We ran DFT-PBEsol on tetragonal BaSrHf₂O₆ (#123) (biaxially strained by -0.8% in the (110) plane) and found that its m<sub>e</sub>* is 0.45 mₑ.
When paraelectric LiNbO<sub>3</sub> (R-3c) is calculated with DFT-PBEsol, the K<sub>0</sub> is 152 GPa. When LiNbO3 (R3c) is measured, the bulk modulus is 112 GPa.
When Sn3SiO8 (Cmmm) (+1% biaxial strain in the (100) plane) is calculated with BLYP, the m<sub>e</sub>* is 0.20 mₑ.
We ran DFT-r2SCAN on rhombohedral AgIn (R-3m) and found that its V/N is 21 Å³ per atom.
When CoAg2Cu2 (R3m) (+1.5% biaxial strain in the (0001) plane) is calculated with DFT-PBEsol (remark: doubtful), the E<sub>strain</sub> is 4.849 meV/atom.
When HfTiSi4 (Amm2) (+2.4% uniaxial strain along [100], other dimensions held) is calculated with DFT (LDA), the density of states within about 0.2 eV of the Fermi energy is 0.246 states/eV per atom.
We ran MACE-MPA-0 (machine-learned potential) on cubic Ba<sub>2</sub>TiRuO<sub>6</sub> (Fm-3m) and found that its K<sub>0</sub> is 168 GPa.
We ran WC on CuIn (R-3m) (remark: doubtful: it includes the strain energy of another functional's geometry) and found that its total energy with respect to the P4/mmm structure is 44.66 meV/atom.
When rhombohedral Ga<sub>7</sub>N<sub>3</sub>As<sub>3</sub>P (R3m) is calculated with MACE-MPA-0 (machine-learned potential), the elastic modulus C<sub>44</sub> is 33.16 GPa.
When rhombohedral Zn<sub>5</sub>S<sub>4</sub>Se (R3m) (+1% strain applied along the [0001] axis) is calculated with DFT-PBEsol, the E<sub>strain</sub> is 0.655 meV/atom and the axial stress under uniaxial loading (tensile positive) is 1.185 GPa.
When RuCuAl (F-43m) is calculated with PET-OMat-S (machine-learned potential), the elastic modulus C<sub>11</sub> is 113.3 GPa, the elastic modulus C<sub>12</sub> is 126.2 GPa and the elastic modulus C<sub>44</sub> is -13.85 GPa.
We ran DFT-r2SCAN on SiO2 (Ima2) (+2.25% biaxial strain in the (100) plane) (remark: doubtful) and found that its directionally averaged hole effective mass (harmonic mean) is 3.651 mₑ.
We ran GFN1-xTB (tight binding) on Ga3AlP2As2 (Amm2) (+2.4% uniaxial strain along [010]) and found that its E<sub>strain</sub> is 3.412 meV/atom and its axial stress under uniaxial loading (tensile positive) is 1.997 GPa.
When a sheet of SnS (+1.6% uniaxial strain along the shortest lattice vector) is calculated with DFT-HSE06 (remark: doubtful: the k-points may have missed a band edge, or a crossing of bands), the calculated energy gap is 1.8 eV.
When rhombohedral Mg<sub>2</sub>Pt<sub>3</sub>O<sub>8</sub> (R-3m) ((10-10) biaxial strain, ε = +3%) is calculated with PBE0@PBE, the calculated smallest valence-to-conduction band gap at the same k-point is 4.239 eV.
When orthorhombic KAgNiO<sub>2</sub> (Cccm) is calculated with PBE+U, the maximum local spin moment is 1.760 Bohr magnetons.
We ran MACE-MPA-0 (machine-learned potential) on trigonal Ga<sub>2</sub>AlN<sub>3</sub> (P-3m1) (P = 8 GPa) and found that its V/N is 9 Å³ per atom.
When hexagonal Co<sub>3</sub>NiCu<sub>3</sub>Hg (P-6m2) is calculated with PET-OMat-S (machine-learned potential), the elastic modulus C<sub>44</sub> is 42.01 GPa.
When SnF2 (Fm-3m) (on the lattice of PbF2) is calculated with MS2, the calculated smallest valence-to-conduction band gap at the same k-point is 3.396 eV.
We ran MACE-MPA-0+D3(BJ) (machine-learned potential) on rhombohedral K<sub>2</sub>CaC<sub>2</sub>O<sub>6</sub> (R-3m) (uniaxial [1-100] strain of +4.5%, laterally clamped) and found that its E<sub>strain</sub> is 10.67 meV/atom and its axial stress under uniaxial loading (tensile positive) is 5.119 GPa.
When Au is calculated with vdW-DF2, the V/N is 20 Å³ per atom. As measured, Au (Fm-3m) has a volume of 16.88 Å³/atom (293 K, diffraction).
We ran r2SCAN+rVV10 on WCr3O12 (Pm) and found that its m<sub>e</sub>* is 1.75 mₑ.
We ran DFT-PBE on rock salt LiCl (Fm-3m) (+0.8% strain applied along the [001] axis) and found that its V/N is 17 Å³ per atom. As measured, unstrained LiCl (Fm-3m) has a volume of 17.00 Å³/atom (diffraction).
When KAsO2 (Pbcm) (-1% biaxial strain in the (100) plane) is calculated with DFT-PBEsol, the E<sub>strain</sub> is 1.257 meV/atom and the mean in-plane stress (negative in compression) is -0.943 GPa.
When Co2GaSn (P4/mmm) (at 6 GPa) is calculated with DFT-PBEsol (remark: doubtful: the average over energy may be far from the value at the Fermi level itself, and can even change the other way), the density of states within about 0.2 eV of the Fermi energy is 0.474 states/eV per atom and the spin polarization near the Fermi level is 14.63 %.
We ran PW91 on tetragonal CeFeSi (P4/nmm) and found that its maximum local spin moment is 0.000 Bohr magnetons.
When KMoIn2F6 (Fm-3m) is calculated with DFT (LDA), the maximum local spin moment is 2.381 Bohr magnetons.
When LiBiO3 (R-3) is calculated with PW91 (remark: doubtful: it includes the strain energy of another functional's geometry), the ΔE<sub>f</sub> is -1.2 eV atom⁻¹.
We ran TPSS on rhombohedral Hf<sub>2</sub>CO (R-3m) and found that its density of states within about 0.2 eV of the Fermi energy is 0.258 states/eV per atom and its Fermi-surface average of v<sub>F</sub> is 7.320 10⁵ m/s.
When orthorhombic Co<sub>3</sub>NiSi<sub>8</sub> (Cmmm) (uniaxial [100] strain of +4.5%, laterally clamped) is calculated with revPBE, the density of states within about 0.4 eV of the Fermi energy is 0.301 states/eV per atom.
We ran PBE0@PBE on LiAgIn2Te4 (I-4) and found that its calculated smallest valence-to-conduction band gap at the same k-point is 2.234 eV.
We ran Stillinger-Weber (force field) on rhombohedral Zn<sub>5</sub>STe<sub>4</sub> (R3m) ((0001) biaxial strain, ε = +1.2%) and found that its V/N is 27 Å³ per atom.